Computed values

Within r²SCAN, the platinum zirconium fluoride PtZrF6 (R-3, rhombohedral) (remark: doubtful: the cell's symmetry or starting geometry may have kept it from a lower structure) is found to have a lowest zone-centre optic mode frequency (negative when imaginary) of -38.12 cm^-1.

the strontium zinc oxide Sr2ZnO3 (Immm, orthorhombic) was studied in r²SCAN, where its formation energy from the elements equals -2.35 eV atom⁻¹.

TaRh2 intermetallic (Cmcm, orthorhombic) (biaxially strained by -3.6% in the (010) plane) was studied in optB88-vdW, where its V/N equals 14.9 A^3/atom.

Within MS-PBEl, SnVS3Se (P3m1) is found to have a net spin moment of 0.17 μ_B/atom.

CrRh3 intermetallic (Pm-3m, cubic) was studied in rVV10, where its lowest zone-centre optic mode frequency (negative when imaginary) equals 159.0 cm^-1.

Within r²SCAN, LiIn2SbS2 (I-4m2) (on the lattice of LiIn2AsS2) is found to have a ⟨d_NN⟩ of 2.468 angstrom and a mean distance d_avg of the 4 nearest atoms from the Sb site of 2.719 angstrom.

As measured, LiBiF4 (I41/a) has a volume of 13.25 Å³/atom (diffraction). the lithium bismuth fluoride LiBiF4 (I4_1/amd, tetragonal) was studied in PBEsol, where its V/N equals 13.3 A^3/atom.

Ge3 Si1 V1 W1 (Amm2, orthorhombic) was studied in optB86b-vdW, where its DOS within ~0.2 eV of E_F equals 0.383 states/eV per atom.

Within PBEsol, Al5PAs4 (I-4) is found to have a static dielectric constant κ of 11.3.

Within PBEsol+SOC, hafnium disilicide (HfSi2) (P6_422, hexagonal) is found to have a DOS within ~0.2 eV of E_F of 0.369 states/eV per atom.

the zirconium titanium nickel germanide ZrTiNi2Ge4 (P4mm, tetragonal) (external pressure of 10 GPa) was studied in HSE06, where its V/N equals 14.2 A^3/atom.

Within PBEsol, Co2AlGe2 (P-3m1) (+2% biaxial strain in the (0001) plane, other dimensions held) (remark: without LO-TO splitting) is found to have a top zone-centre optical mode of 329 cm^-1.